Ba5Si8O21 (C2/c): theory against experiment

### Volume
| source | value | notes |
|---|---|---|
| r²SCAN0 | 15.53 Å³/atom | calculated |
| r²SCAN+rVV10 | 15.41 Å³/atom | calculated |
| r2SCAN | 15.69 Å³/atom | calculated |
| PBE0 | 15.8 Å³/atom | calculated |
| lab | 15.52 Å³/atom | diffraction |